First-principles data

Compound  Symmetry  Case  Theory  Remark  Result  experiment
zirconium nitride  #194  (10-10)-oriented surface, slab thickness = 11.1 Å  GGA-PBE  -  average nearest-neighbor distance ⟨dNN⟩ 2.253 Å; separation of the film's two opposite outermost atomic planes 9.683 Å; shortest interatomic distance d_min 2.207 Å  -
ordered Mg₂Ge₀.₅Si₀.₅O₄  #156  neutral magnesium vacancy (VMg) (site 2 of 2), 28 atoms/cell  GGA-PBEsol  -  average outward relaxation of the first-neighbor shell around the defect 0.071 Å; greatest distance moved by any host atom 0.079 Å  -
WMoSe2Te2  P3m1  -  HSEsol  -  calculated widest band gap in the vicinity of the Fermi level 0.951 eV; calculated gap between the highest occupied and lowest unoccupied levels 0.951 eV  -
rock-salt barium telluride  -  -  GGA-PBEsol  -  mean clamped-ion dielectric constant 6.312; long-wavelength index of refraction (isotropic average) 2.512; optical anisotropy Δn (ne − no) 0.000  electronic permittivity 5.66 (rock-salt), refractive index 2.44 (at 589 nm)
ordered Ge₀.₅Sn₀.₅O₂  #65  (010)-oriented surface, slab thickness = 10.0 Å  GGA-PBE  -  E_surf 1.0 J m⁻²  -
GeSi3O8  P2/m  N substituting for O (site 3 of 4), 1 in 32  r²SCAN  -  total spin magnetic moment of the cell 1 Bohr magnetons; maximum local spin moment 0.602 Bohr magnetons  -
beta-molybdenum ditelluride  -  two-dimensional (2D) nanosheet, layer count 3  DFT-LDA  -  work function φ 4.7 eV  MoTe2 (1T' (monoclinic), P21/m): work function 4.5 eV (film, UPS)
CrSiTe3  R-3  -  DFT-LDA  -  maximum local spin moment 2.842 Bohr magnetons  ordered moment 2.8 μB (rhombohedral van der Waals layered, single crystal, for Cr, 2 K, isothermal magnetization)
RhCo  #166  -  GGA-PBE  -  magnetic moment per atom 1.2 Bohr magnetons per atom  -
CoFe  #187  (11-20)-oriented surface, slab thickness = 7.5 Å  GGA-PBEsol  not the ground state; doubtful: it includes the strain energy of another functional's geometry  E_surf 2.6 J m⁻²  -
wolframite-type scandium tantalate  #13  -  GGA-PBE  -  a-axis length 4.833 Å; lattice parameter b 5.749 Å; c 5.147 Å; density ρ 6.734 g/cm³; average nearest-neighbor distance ⟨dNN⟩ 1.965 Å; lattice parameter β (conventional cell) 91.36 degrees  -
LiAg  R-3m  (10-10) surface, 5.1 Å film  GGA-PBE  -  average nearest-neighbor distance ⟨dNN⟩ 2.716 Å; separation of the film's two opposite outermost atomic planes 4.782 Å; shortest interatomic distance d_min 2.580 Å  -
CdAs2O6  P-31m  -  PET-MAD-S 1.6 (machine-learned potential)  -  atomic volume 11 Å³/atom  volume 10.91 Å³/atom (293 K, diffraction)
ScHfCu₂  #123  -  r²SCAN  -  atomic volume 17 Å³/atom  -
Cu₄TiS₄  #121  (001)-oriented surface, slab thickness = 20.9 Å  GGA-PBEsol  -  E_vac − E_VBM 5.6 eV  -
Mg2GeSnN4  Pc  -  MACE-MPA-0 (machine-learned potential)  -  Voigt–Reuss–Hill shear modulus 63.28 GPa; isotropic Young's modulus in the Voigt–Reuss–Hill (VRH) scheme 163.7 GPa; highest Γ-point phonon frequency of the simulation cell 649.4 cm^-1  -
NiFe  #5  -  r²SCAN  -  magnetic moment per atom 1.7 Bohr magnetons per atom  Fe0.5Ni0.5 (alloy, Fm-3m): saturation moment per atom 1.56 μB (single crystal, 300 K, disordered, volume magnetization)
silica  #180  -  GGA-PBEsol  -  ΔEf -2.8 eV per atom  SiO2 (low quartz (α-quartz), P3121): formation enthalpy -910.9 kJ/mol (298 K)
Cu2GaAlO4  Pnnm  (001) surface, 5.8 Å film  LAK  -  E_vac − E_VBM 4.9 eV  -
MgZrN2  R-3m  (11-20) surface, 9.7 Å film  HSE  -  E_vac − E_VBM 4.5 eV  -
SnSi₄C₃Ge₂  #8  neutral germanium-on-silicon antisite defect (GeSi) (site 2 of 4), 30 atoms/cell  GGA-PBEsol  -  electronic density of states near the Fermi level (within about 0.4 eV) 0.135 states/eV per atom  -
Mn₃Ir  #194  (0001)-oriented surface, slab thickness = 8.0 Å  vdW-DF-cx  doubtful: it includes the strain energy of another functional's geometry  E_surf 3.2 J m⁻²  -
CoNiSi₂  #31  (010)-oriented surface, slab thickness = 15.6 Å  DFT-LDA  -  electronic density of states near the Fermi level (within about 0.2 eV) 0.557 states/eV per atom  -
ordered Mg₀.₂₅Cd₀.₇₅S₀.₅Se₀.₅  #8  (010)-oriented surface, slab thickness = 8.4 Å  HSE06@PBE  -  calculated bandgap energy 2.7 eV  -